Simulation summary

[DFT-HSE06] Zn₃SeTe₂ [C222], (001) plane strained biaxially by +1.5%: calculated band gap Eg = 0.98 eV
[DFT-HSE06] rocksalt lanthanum nitride [Fm-3m], at 6 GPa (remark: doubtful: the result may have an error that comes from the set-up or the analysis): calculated band gap Eg = 0.56 eV
[DFT-r2SCAN] Co₂ZrSi₂ [I4/mmm], (100) plane strained biaxially by +3%: calculated band gap Eg = 0.00 eV
[DFT-HSE06] Ba₃WO₆ (tribarium tungstate) [Fm-3m], at 15 GPa: calculated band gap Eg = 4.00 eV
[DFT-HSE06] Lu₂Pd₃ZnSi₄ [P-4m2]: calculated band gap Eg = 0.00 eV
[DFT-HSE06] Ca₄TeSF₄ [Cmmm]: calculated band gap Eg = 3.29 eV
[PBEsol0] C₁₈H₁₆N₂O₄ [P-1], ε_biax = -3% in the (100) plane, all other strains zero: calculated band gap Eg = 4.13 eV
[DFT-HSE06] Cu2CdSnSe4 [Amm2]: calculated band gap Eg = 0.00 eV; vs observed: Cu2CdSnSe4 (I-42m): band gap 0.89 eV